Calculated properties

Ba3Pb2O7 (I4/mmm)
functional: PBEsol
crystallographic density D_x: 7.774 g/cm³
mean nearest-neighbour distance: 2.285 Å
lattice constant a: 4.306 Å
unit-cell edge length c: 21.62 Å
average distance from the Pb site to its 6 nearest neighbors: 2.152 Å

hexagonal hafnium diboride
functional: PBEsol
crystallographic density D_x: 11.38 g/cm³
mean nearest-neighbour distance: 2.036 Å
lattice constant a: 3.127 Å
unit-cell edge length c: 3.447 Å
average distance from the Hf site to its 12 nearest neighbors: 2.496 Å
observed: density 11.19 g/cm³ (hexagonal, theoretical density), a = 3.142, c = 3.474 Å (C32, Hf-rich)

Pb2OS (P-4m2)
functional: rev-vdW-DF2
crystallographic density D_x: 8.449 g/cm³
mean nearest-neighbour distance: 2.651 Å
lattice constant a: 4.701 Å
unit-cell edge length c: 4.113 Å
average distance from the Pb site to its 4 nearest neighbors: 2.651 Å

ZnTe (zinc telluride) (F-43m), -1.6% uniaxial strain along [001]
functional: PBE
crystallographic density D_x: 5.456 g/cm³
mean nearest-neighbour distance: 2.672 Å
shortest Te nearest-neighbour distance: 2.672 Å
distance from Te to its farthest first-shell neighbor: 2.672 Å
average lateral strain: 0.570 %
observed: unstrained ZnTe (zincblende, F-43m): density 5.6 g/cm³ (300 K)

CoPtRhRu (P4mm)
functional: PBEsol
crystallographic density D_x: 14.53 g/cm³
mean nearest-neighbour distance: 2.580 Å
lattice constant a: 2.664 Å
unit-cell edge length c: 7.372 Å
average distance from the Rh site to its 12 nearest neighbors: 2.687 Å

half-Heusler RuSbV (F-43m)
functional: PBE
crystallographic density D_x: 8.265 g/cm³
mean nearest-neighbour distance: 2.614 Å
lattice constant a: 6.037 Å
average distance from the V site to its 4 nearest neighbors: 2.614 Å
observed: a = 6.065 Å (experimental value quoted from Evers et al.)

VWO5 (Amm2)
functional: LDA
crystallographic density D_x: 6.139 g/cm³
mean nearest-neighbour distance: 1.854 Å
lattice constant a: 3.703 Å
b lattice parameter: 3.736 Å
unit-cell edge length c: 12.31 Å
average distance from the V site to its 5 nearest neighbors: 1.873 Å

Mo3Nb (Pm-3n)
functional: PBEsol
crystallographic density D_x: 9.800 g/cm³
mean nearest-neighbour distance: 2.601 Å
lattice constant a: 5.053 Å
average distance from the Nb site to its 12 nearest neighbors: 2.825 Å

HgI2NSb (Amm2)
functional: rev-vdW-DF2
crystallographic density D_x: 5.890 g/cm³
mean nearest-neighbour distance: 2.395 Å
lattice constant a: 4.055 Å
unit-cell edge length c: 7.527 Å
mean first-shell distance ⟨R⟩ for the Sb site: 1.847 Å

α-titanium aluminum carbide 312
functional: PBEsol
crystallographic density D_x: 4.326 g/cm³
mean nearest-neighbour distance: 2.218 Å
lattice constant a: 3.053 Å
unit-cell edge length c: 18.51 Å
mean first-shell distance ⟨R⟩ for the Ti site: 2.121 Å
observed: density 4.2 g/cm³ (312 MAX phase), a = 3.075 Å (312 MAX phase)

AlN3Sc2 (Cm)
functional: PBEsol
crystallographic density D_x: 3.603 g/cm³
mean nearest-neighbour distance: 2.013 Å
lattice constant a: 10.89 Å
b lattice parameter: 3.521 Å
unit-cell edge length c: 7.640 Å
conventional unit cell angle β: 90.82 deg

LaNaO6Zr2 (Fm-3m)
functional: r2SCAN
crystallographic density D_x: 5.227 g/cm³
mean nearest-neighbour distance: 2.231 Å
lattice constant a: 8.241 Å
average distance from the Zr site to its 6 nearest neighbors: 2.060 Å